{"compound": "LiNi3Cu3Ga intermetallic", "space_group": "Amm2, orthorhombic", "method": "MACE-MPA-0 (machine-learned potential)", "remark": "without LO-TO splitting", "highest optical phonon frequency at Γ [cm-1]": 416}
{"compound": "indium(II) telluride", "space_group": "I4/mcm, tetragonal", "method": "DFT (LDA)", "remark": "without LO-TO splitting", "highest optical phonon frequency at Γ [cm-1]": 188}
{"compound": "Ge", "system": "sheet", "method": "DFT (PBEsol)", "remark": "without LO-TO splitting", "highest optical phonon frequency at Γ [cm-1]": 338}
{"compound": "wurtzite cadmium(II) selenide", "space_group": "P63mc, hexagonal", "method": "MACE-MPA-0 (machine-learned potential)", "remark": "without LO-TO splitting", "highest optical phonon frequency at Γ [cm-1]": 164}
{"compound": "Zn2InScO5", "space_group": "P63/mmc", "method": "SevenNet-l3i5 (machine-learned potential)", "remark": "without LO-TO splitting", "highest optical phonon frequency at Γ [cm-1]": 606}
{"compound": "ordered ScIn0.5Ga0.5O3", "space_group": "P-3m1, trigonal", "method": "MACE-MPA-0+D3(BJ) (machine-learned potential)", "remark": "without LO-TO splitting", "highest optical phonon frequency at Γ [cm-1]": 610}
{"compound": "3R-indium(II) selenide", "method": "r2SCAN+rVV10", "remark": "without LO-TO splitting", "highest optical phonon frequency at Γ [cm-1]": 228, "experimental value": "highest zone-centre phonon 227 cm⁻¹ (gamma (layered), Raman)"}
{"compound": "gray selenium (Se)", "system": "(10-10) biaxial strain, ε_∥ = -3.6%, ε_⊥ = 0", "method": "PBE+D3(BJ)", "remark": "without LO-TO splitting", "highest optical phonon frequency at Γ [cm-1]": 211, "experimental value": "unstrained Se (trigonal selenium, P3121): highest zone-centre phonon 237 cm⁻¹ (single crystal, A1, Raman)"}
{"compound": "ScInO3", "space_group": "R3c", "system": "-1.5% biaxial strain in the (0001) plane", "method": "DFT (PBE)", "remark": "without LO-TO splitting", "highest optical phonon frequency at Γ [cm-1]": 625}
{"compound": "RuAl2", "space_group": "Fddd", "system": "+2% uniaxial strain along [100]", "method": "DFT (PBEsol)", "remark": "without LO-TO splitting", "highest optical phonon frequency at Γ [cm-1]": 461}
{"compound": "Zn2AsBr", "space_group": "P3m1", "method": "PBE+D3(BJ)", "remark": "without LO-TO splitting", "highest optical phonon frequency at Γ [cm-1]": 258}
{"compound": "YSc2InN4 (yttrium scandium indium nitride)", "space_group": "Pmm2, orthorhombic", "method": "PET-OMAD-S (machine-learned potential)", "remark": "without LO-TO splitting", "highest optical phonon frequency at Γ [cm-1]": 598}
{"compound": "GaN", "space_group": "P-6m2", "method": "r2SCAN+rVV10", "remark": "without LO-TO splitting", "highest optical phonon frequency at Γ [cm-1]": 737, "experimental value": "GaN (F-43m): highest zone-centre phonon 552 cm⁻¹"}
{"compound": "aluminium thiophosphate", "space_group": "P-42c, tetragonal", "method": "PBE+D3(BJ)", "remark": "without LO-TO splitting", "highest optical phonon frequency at Γ [cm-1]": 583}
{"compound": "ordered Sn0.125Si0.875", "space_group": "P3m1, trigonal", "system": "keeping the GeSi7 lattice", "method": "DFT (PBEsol)", "remark": "without LO-TO splitting", "highest optical phonon frequency at Γ [cm-1]": 513}
{"compound": "MoSeTe", "space_group": "P-3m1, trigonal", "system": "(0001) biaxial strain, ε_∥ = +3%, ε_⊥ = 0", "method": "PET-OMAD-S+D3(BJ) (machine-learned potential)", "remark": "without LO-TO splitting", "highest optical phonon frequency at Γ [cm-1]": 322}